Computed values

Compound & Symmetry & Method & Average linear CTE at 100 K [×10⁻⁶ K⁻¹] & Average linear CTE at 200 K [×10⁻⁶ K⁻¹] & Average linear CTE at room temperature [×10⁻⁶ K⁻¹] & Average linear CTE at 400 K [×10⁻⁶ K⁻¹] & Average linear CTE at 500 K [×10⁻⁶ K⁻¹] & Average linear CTE at 700 K [×10⁻⁶ K⁻¹] & measured \\
\hline
C15 Ir₂La & - & r²SCAN & 7.1 & 8.3 & 8.6 & 8.7 & 8.8 & 8.9 & - \\
lithium oxide & Fm-3m, No. 225 & r²SCAN & 4.7 & 15.3 & 21.0 & 24.0 & 26.0 & 27.0 & linear thermal expansion coefficient 33.6 10⁻⁶/K (300 to 1280 K, mean linear coefficient) \\